First-principles data

We ran vdW-DF-cx on CsCl-type LaSb in Pm-3m and found that its formation energy is -1.01 eV/atom. Measurements on LaSb (Fm-3m) find a formation enthalpy of -1.353 eV/atom (300 K, direct-reaction isoperibol calorimetry).
When AgBi2PSe2 in I-4m2 is calculated with r2SCAN+rVV10 (remark: doubtful: it includes the strain energy of another functional's geometry), the formation energy is 0.06 eV/atom.
When Pu$_2$O$_2$Se in P$\bar{3}$m1, no. 164 is calculated with MACE-MPA-0 (machine-learned potential), the formation energy is -2.85 eV/atom.
We ran DFT-r2SCAN on Ba3Zn4Ge2 in C2/m and found that its formation energy is -0.45 eV/atom.
We ran r2SCAN+rVV10 on MnGeF$_4$ in R$\bar{3}$m, no. 166 and found that its formation energy is -2.42 eV/atom.
We ran DFT-PBEsol on Pd3Pt3Ge8 in P2/m and found that its formation energy is -0.37 eV/atom.
We ran BEEF-vdW on InGa$_2$Se$_4$ in P$\bar{4}$2m, no. 111 and found that its formation energy is -0.49 eV/atom.
When NbCo$_3$Ge$_2$ in P4/mmm, no. 123 is calculated with DFT-PBEsol, the formation energy is -0.19 eV/atom.
We ran DFT-PBEsol on Sr$_2$HfNbSe$_6$ in P4/mmm, no. 123 and found that its formation energy is -1.23 eV/atom.
When YInTa$_2$O$_8$ in P2, no. 3 is calculated with SevenNet-0 (machine-learned potential), the formation energy is -2.84 eV/atom.
When Mn$_2$Pt$_3$ in I4/mmm, no. 139 is calculated with BEEF-vdW (remark: not the ground state; doubtful: it includes the strain energy of another functional's geometry), the formation energy is -0.34 eV/atom.
When Ga3SbAs4 in P3m1 is calculated with SCAN (remark: doubtful: it includes the strain energy of another functional's geometry), the formation energy is -0.12 eV/atom.